First-principles data

CuPt-ordered InGaP2 (R3m), (11-20) surface, 8.0 Å film / DFT (r2SCAN) / conduction band minimum below the vacuum level: 3.97 eV
WMo3O12 (Amm2), sheet, 2 layers / DFT (PBE) (remark: doubtful) / conduction band minimum below the vacuum level: 8.04 eV
wurtzite CdSe (P63mc), (10-10) surface, 14.9 Å film / HSE06@PBE / conduction band minimum below the vacuum level: 4.40 eV [measured: CdSe (P63mc): electron affinity = 4.87 eV (photoemission ionisation energy minus band gap)]
InScNP (R3m), (11-20) surface, 5.6 Å film / DFT (PBE) / conduction band minimum below the vacuum level: 3.85 eV
InGaSb$_{2}$(11$\bar{2}$0) (P3m1), t$_{film}$ = 8.9 Å / PBE+D3 / conduction band minimum below the vacuum level: 3.79 eV
Mg3P2 (P-3m1), (0001) surface, 13.0 Å film / hybrid DFT (HSE06) / conduction band minimum below the vacuum level: 1.83 eV
SrBaH$_{4}$(101) (P4/mmm), t$_{film}$ = 10.6 Å / HSEsol / conduction band minimum below the vacuum level: 2.49 eV
AlN, (110) film, about 11 Å thick, with In for the outermost Al / DFT (PBEsol) / conduction band minimum below the vacuum level: 4.19 eV
CsCl-type CsI(110), t$_{film}$ = 6.4 Å / DFT (PBEsol) / conduction band minimum below the vacuum level: 1.50 eV [measured: CsI (Pm-3m): electron affinity = 0.1 eV]
Sr$_{2}$ScVO$_{6}$(100) (I4/m), t$_{film}$ = 8.3 Å / DFT-LDA / conduction band minimum below the vacuum level: 4.48 eV
CuGaS2 (Pmn21), (100) surface, 5.7 Å film / r2SCAN+D3(BJ)-ATM / conduction band minimum below the vacuum level: 4.34 eV
AlBP$_{2}$(11$\bar{2}$0) (P3m1), t$_{film}$ = 3.5 Å / DFT (PBE) / conduction band minimum below the vacuum level: 4.38 eV